| compound | space group | case | experimental value | theory | remark | result |
|---|---|---|---|---|---|---|
| AuGaSeTe | P4/mmm | - | - | DFT-PBE | - | softest optical mode frequency at q = 0 (negative if unstable) -60.99 1/cm |
| Co6AgNi | P-6m2 | - | - | EAM (force field) | - | second-order elastic constant C44 54.46 GPa; polycrystalline Poisson's ratio ν (Hill average) 0.350; longitudinal sound speed in the polycrystalline material 5.130 km/s; transverse elastic wave velocity in the polycrystal 2.462 km/s; elastic-constant Debye temperature T_D 360.2 K |
| Ga₂AlAs₃ | Cc, No. 9 | - | - | GFN1-xTB (tight binding) | - | average volume per atom 23.2 A^3/atom |
| HfTiO₄ (hafnium titanate) | P-4m2, No. 115 | - | - | CHGNet 0.3.0 (machine-learned potential) | - | average volume per atom 10.8 A^3/atom |
| CoAgSn₂ | P-3m1, No. 164 | - | - | MACE-MPA-0 (machine-learned potential) | - | bulk elastic modulus 75 GPa |
| GeBr₄ (germanium(IV) bromide) | P2₁/c, No. 14 | at 1 GPa | - | DFT (LDA) | doubtful | directionally averaged hole effective mass (harmonic mean) 1.944 m_e |
| InVP₂Cl₂ | Amm2, No. 38 | - | - | vdW-DF2 | doubtful | density of states N(E) averaged over approximately E_F ± 0.2 eV 0.517 states/eV per atom |
| AgInSn2 | P-6m2 | -2% uniaxial strain along [11-20] | - | DFT-PBEsol | - | uniaxial stress (+ tensile, − compressive) -0.331 GPa |
| alpha-GeTe | R3m | - | GeTe (Fm-3m): volume = 27.27 Å³/atom (diffraction) | DFT-PBE | - | average volume per atom 28.2 A^3/atom |
| GaAl3N4 | Pm | +2.4% shear strain between [100] and [010] | Al0.75Ga0.25N (alloy, wurtzite, P63mc): band gap = 5.25 eV (film, 300 K, deep-UV photoluminescence) | HSE06+D3(BJ)-ATM | - | calculated band-gap energy 4.86 eV |
| In₃Al₂P₅ | R3m, No. 160 | - | - | GFN1-xTB (tight binding) | - | VRH shear modulus G 27.87 GPa; Young's modulus (Voigt–Reuss–Hill average) 73.52 GPa; second-order elastic constant C11 109.0 GPa; second-order elastic constant C12 50.41 GPa; second-order elastic constant C13 43.32 GPa; second-order elastic constant C33 118.0 GPa |
| ferroelectric LiTaO3 | R3c | -1.5% biaxial strain in the (0001) plane | unstrained LiTaO3 (R3c): smallest direct gap = 4.9 eV (298 K) | DFT-PBEsol | - | calculated direct band gap 3.761 eV |
| SnSi₄C₅ | P3m1, No. 156 | -0.75% biaxial strain in the (0001) plane | - | DFT-PBE | - | calculated band-gap energy 0.78 eV |
| NiAs-type manganese antimonide | P6₃/mmc, No. 194 | - | volume = 21.42 Å³/atom (diffraction) | DFT-PBE | not the ground state | average volume per atom 20.1 A^3/atom |
| In₄PAs₂Sb | R3m, No. 160 | -2.25% biaxial strain in the (0001) plane | - | DFT-PBE | - | out-of-plane strain normal to (0001) 1.300 % |
| GaBP₂ | P-4m2, No. 115 | - | - | DFT-r2SCAN | - | heat of formation -0.27 eV/atom |